compound, symmetry, case, theory, remark, result, lab value
Cu8Sn, I4/mmm, "(001) surface, 3.7 Å film", WC, doubtful, workfunction 4.38 eV, -
(11-20) FeCo3 surface, No. 166, 3.7 Å film, HSE, -, D(E) averaged from about 0.2 eV below to about 0.2 eV above E_F 0.179 states/eV per atom; spin polarization around the Fermi energy 27.77 %; highest spin moment of any atom 3.347 μ_B, -
Nb2V5Mo5, No. 12, "neutral Mo-on-Nb antisite (Mo_{Nb}), 36-atom cell, from the pure elements", AM05, doubtful: it includes the strain energy of another functional's geometry, formation energy -0.19 eV, -
Nb14WPt, Cmmm, "neutral Nb vacancy (site 2 of 6), 32-atom cell", r²SCAN, -, D(E) averaged from about 0.4 eV below to about 0.4 eV above E_F 0.974 states/eV per atom, -
Na5HCl4, R-3m, "(11-20) surface, 7.8 Å film", r²SCAN, -, ionisation energy 5.11 eV, -
Sc6C2Bi3, No. 139, -, r²SCAN, -, unit-cell edge length a 4.463 Å; length of lattice vector c 24.10 Å; mass density 6.372 g/cm^3; average nearest-neighbor distance ⟨d_NN⟩ 2.426 Å; minimum atomic pair distance r_min 2.096 Å, -
skutterudite YRu4P12, -, -, r²SCAN, -, unit-cell edge length a 8.052 Å, a = 8.029 Å (powder X-ray diffraction)
Sc2BiSbSe6, No. 8, -, HLE17, -, reciprocal of the direction-averaged inverse hole effective mass 0.737 m_0, -
In2SiS2Se, P-1, "sheet, 2 layers", SCAN, -, theoretical VBM–CBM gap 1.92 eV, -
rock-salt ThC, Fm-3m, "(001) surface, 5.3 Å film", rev-vdW-DF2, -, D(E) averaged from about 0.2 eV below to about 0.2 eV above E_F 0.272 states/eV per atom, -
Hf3GaO, No. 63, -, SevenNet-l3i5 (machine-learned potential), -, mean atomic volume 16.8 Å3/atom, -
In5AlAs2Sb4, No. 6, "neutral In-on-Sb antisite (In_{Sb}) (site 1 of 4), 24-atom cell, from the pure elements", HSE, doubtful: it includes the strain energy of another functional's geometry, formation energy 1.93 eV, -
ordered VTa0.5Nb0.5O4, No. 35, "neutral vanadium monovacancy (v_{V}) (site 2 of 2), 24-atom cell, from the pure elements", r²SCAN, -, formation energy 5.06 eV, -
delafossite silver indium oxide, -, "Fe atom occupying an In lattice site (Fe_{In}), 1 in 7", r²SCAN, "doubtful: the run may have ended in a false, metastable or unconverged electronic or spin state", net spin magnetization integrated over the cell 1.074 μ_B; highest spin moment of any atom 1.053 μ_B, -
beta-Ti3Au, No. 223, -, r2SCAN+rVV10, -, D(E) averaged from about 0.4 eV below to about 0.4 eV above E_F 0.995 states/eV per atom, -
ordered CdSnAs0.5Sb1.5, No. 5, "Bi atom occupying a Cd lattice site (Bi_{Cd}), 1 in 8", GGA-PBEsol, doubtful: it includes the strain energy of another functional's geometry, ΔE_sub 1.06 eV, -
SrCu3, R-3m, -, r²SCAN, -, unit-cell edge length a 4.179 Å; length of lattice vector c 15.71 Å, -
CoSe2 (cobalt diselenide), No. 12, "(001) surface plane, 8.0 Å film", r²SCAN, -, D(E) averaged from about 0.2 eV below to about 0.2 eV above E_F 0.373 states/eV per atom, -
(110) WPt4 surface, No. 87, 13.2 Å film, MGGAC, -, theoretical VBM–CBM gap 0.00 eV, -
ThTlTe2Br, P21/m, "(100) surface, 9.1 Å film", r2SCAN+SOC, -, surface energy per unit area 0.07 J m-2, -
ordered GaSe0.5S0.5, No. 6, "2D sheet, 1 layer", r2SCAN+D3(BJ), -, average nearest-neighbor distance ⟨d_NN⟩ 2.362 Å; thickness between the outermost atoms 4.825 Å; unit-cell edge length a 3.668 Å; unit cell dimension b 6.343 Å, -
CoNi2Sn4, No. 12, -, PBEsol+DMFT, -, largest lasting magnetic moment of any d shell in the paramagnetic regime 0.171 μ_B; max. instantaneous d moment 1.347 μ_B; quasiparticle mass enhancement 1.250, -
(10-10) MgCdZnS3 surface, No. 186, 3.4 Å film, HSE, -, average nearest-neighbor distance ⟨d_NN⟩ 2.245 Å; z_max − z_min of the slab's atomic positions 3.633 Å; minimum atomic pair distance r_min 2.087 Å, -
SiGeO4, Cmmm, "neutral Ge vacancy, 24-atom cell", WC, "doubtful: the moment doesn't fit the electron count, so bands are partly filled on this k-mesh", theoretical largest energy gap near the Fermi level 3.166 eV; theoretical electronic gap between occupied and empty levels 0.000 eV, -
Ag2Cu3, No. 129, "Mg atom occupying an Ag lattice site (Mg_{Ag}) (13-fold site), 1 in 16", r2SCAN+rVV10, -, ΔE_sub -0.47 eV, -
(11-20) Cs2AgAuTe2 surface, No. 187, 7.1 Å film, TASK, -, electron affinity χ 1.39 eV, -
(100) TaMo6 surface, No. 139, 7.9 Å film, HSE, -, workfunction 3.87 eV, -
MoCr3Rh4, No. 139, -, GGA-PBEsol, not the ground state, enthalpy of formation -0.08 eV atom⁻¹, -
NaCaLuH6, P-6, "neutral H vacancy (10-fold site), 27-atom cell", HSE, -, theoretical largest energy gap near the Fermi level 2.331 eV; theoretical electronic gap between occupied and empty levels 1.383 eV; net spin magnetization integrated over the cell 1 μ_B; highest spin moment of any atom 0.057 μ_B, -
LaIrGe, No. 194, "neutral interstitial H (H_{i}), 24-atom cell", HSE, -, D(E) averaged from about 0.4 eV below to about 0.4 eV above E_F 0.612 states/eV per atom, -
LT-TiPtGe, -, "Na atom occupying a Pt lattice site (Na_{Pt}), 1 in 8", GGA-PBEsol, -, ΔE_sub 6.44 eV, -
WCoRh, No. 44, -, r²SCAN, -, mean atomic volume 13.5 Å3/atom, -